Calculated properties

Q: What does DFT (PBEsol) give for an As dopant on a S site (AsS) in chalcopyrite AgAlS2 (I-42d) (1 in 16)?
A: The net spin magnetization integrated over the cell is 0.998 μB and the highest spin moment of any atom is 0.225 μB.

Q: What does rev-vdW-DF2 give for a two-dimensional crystal of HfTaSe4 (P2/m) (1 layer)?
A: The work function Φ is 5.0 eV.

Task: estimate the MS2 result for a (11-20)-oriented NbS surface (P-6m2) (4.9 Å film).
Answer: work function Φ 3.9 eV

Q: What does DFT (PBE) give for a (100)-oriented WRuO4 surface (P-421m) (4.8 Å film) (remark: doubtful: it includes the strain energy of another functional's geometry)?
A: The surface energy is 1.2 J m-2.

Q: What does DFT (PBE) give for Nb2WCN2 (P3m1)?
A: The density of states within about 0.4 eV of the Fermi energy is 0.175 states/eV per atom.

Q: What does AM05 give for CuAu-type NaBi?
A: The density of states within about 0.2 eV of the Fermi energy is 0.372 states/eV per atom and the average band velocity magnitude at E_F is 10.46 10⁵ m/s.

Task: estimate the DFT-LDA result for a two-dimensional crystal of Hg3B2O6 (R-3c) (1 layer).
Answer: cleavage energy 0.8 J m-2

Q: What does DFT (PBE) give for an I dopant on a Se site (ISe) in Pd2Te2SeS (Pm) (1 in 4)?
A: The energy of substitution is 0.5 eV.

Q: What does DFT (PBE) give for the (101) surface of PdNi2 (I4/mmm) (12.9 Å film)?
A: The mean nearest-neighbour distance is 2.472 Å, the film thickness (nucleus to nucleus) is 11.50 Å and the shortest interatomic distance d_min is 2.383 Å.

Task: estimate the DFT (PBEsol) result for a Zn dopant on a Sn site (ZnSn) (site 2 of 2) in AgCu2Sn (Pmm2) (12.5% Zn).
Answer: lattice constant a 4.440 Å, b lattice parameter 5.581 Å, c-axis length 4.884 Å, average of the 12 shortest interatomic distances from the doping site 2.707 Å and atomic volume change ΔΩ/Ω_0 -1.723 %

Q: What does HSE06 hybrid DFT give for a (110)-oriented film of InAs (about 13 Å thick, with Sb for the outermost As)?
A: The calculated energy gap is 1.0 eV.

Q: What does PET-OMat-S (machine-learned potential) give for a neutral Ge-on-Rh antisite (GeRh) in MnP-type RhGe (32-atom cell, Ge-rich)?
A: The formation energy is 0.9 eV.

Task: estimate the DFT (PBEsol) result for a (001)-oriented surface of natroxalate (NaCO2) (15.6 Å film).
Answer: work function Φ 4.4 eV

Task: estimate the DFT (PBEsol) result for a neutral Co-on-Ni antisite (CoNi) in CoNi2Si6 (Immm) (36-atom cell).
Answer: average outward displacement of the defect's nearest neighbors -0.023 Å and largest displacement of a host atom 0.025 Å

Q: What does DFT (PBE) give for a (110)-oriented IrNi2Au surface (Pmmm) (8.7 Å film)?
A: The mean nearest-neighbour distance is 2.555 Å, the film thickness (nucleus to nucleus) is 6.824 Å and the shortest interatomic distance d_min is 2.453 Å.

Task: estimate the PBE+D3 result for the (100) surface of rutile GeO2 (P42/mnm) (11.1 Å film).
Answer: calculated energy gap 2.0 eV
Measurements on bulk GeO2 (rutile, P42/mnm) find a band gap of 4.68 eV (10 K, optical absorption).

Task: estimate the DFT (PBE) result for a neutral vacant Si site (VSi) (site 1 of 4) in ordered Si1.5Ge0.5C (Pmm2) (24-atom cell).
Answer: density of states within about 0.4 eV of the Fermi energy 0.135 states/eV per atom

Q: What does r2SCAN meta-GGA give for VGe2Sb (R3m)?
A: The enthalpy of formation is 0.2 eV atom⁻¹.

Task: estimate the r2SCAN meta-GGA result for the (11-20) surface of KHgAs (P63/mmc) (9.0 Å film).
Answer: E_vac − E_CBM 2.9 eV

Q: What does MACE-MPA-0 (machine-learned potential) give for TaMnFe4 (P63mc)?
A: The bulk modulus B_0 is 140 GPa.

Q: What does WC give for a neutral vacant Ge site (VGe) in GeSi2O6 (C2) (36-atom cell, from the pure elements) (remark: doubtful: it includes the strain energy of another functional's geometry)?
A: The formation energy is 12.2 eV.

Task: estimate the DFT (PBEsol) result for a (11-20)-oriented ordered NiP0.5As0.5 surface (P-6m2) (7.0 Å film).
Answer: surface energy 1.2 J m-2

Task: estimate the DFT (PBEsol) result for a (010) film of TiSi (about 12 Å thick).
Answer: density of states within about 0.2 eV of the Fermi energy 0.695 states/eV per atom

Task: estimate the B3LYP result for Sn substituting for Ga (site 3 of 3) in InGa3Se4 (P3m1) (16.7% Sn) (remark: doubtful).
Answer: net spin magnetization integrated over the cell 0.500 μB and highest spin moment of any atom 0.096 μB

Q: What does PW91 give for Ru?
A: The density of states within about 0.2 eV of the Fermi energy is 0.771 states/eV per atom and the average band velocity magnitude at E_F is 7.050 10⁵ m/s.

Q: What does DFT (PBEsol) give for ordered Rb0.25K0.75Bi2 (P-4m2)?
A: The enthalpy of formation is -0.3 eV atom⁻¹.

Q: What does DFT (PBE) give for a Pb dopant on a Sn site (PbSn) in D019 Ni3Sn (1 in 6) (remark: doubtful: it includes the strain energy of another functional's geometry)?
A: The energy of substitution is 1.2 eV.

Q: What does DFT (PBE) give for PtRuPd2Ni2Si3 (Amm2) (remark: doubtful: it includes the strain energy of another functional's geometry)?
A: The ΔE_mix vs. Amm2 PtPd3Ni2Si3 and Amm2 PtRu3Ni2Si3 is 16.08 meV/atom.

Task: estimate the DFT (PBEsol) result for a (10-10)-oriented 2H-ZnSe surface (6.9 Å film).
Answer: E_vac − E_CBM 3.8 eV
As measured, ZnSe (F-43m) has an electron affinity of 3.9 eV.

Q: What does DFT (PBE) give for ordered Ga0.2Al0.8P (Imm2) (remark: without LO-TO splitting)?
A: The highest phonon wavenumber at q = 0 (without LO–TO splitting) is 439 cm^-1.

Task: estimate the HSE03 result for Na4O12IBr3 (R3) (remark: doubtful: it includes the strain energy of another functional's geometry).
Answer: ΔE_mix vs. P213 NaO3Br and P213 NaO3I 3.407 meV/atom

Q: What does r2SCAN meta-GGA give for a two-dimensional crystal of Hf2ZrS2Se4?
A: The ionisation energy is 6.0 eV.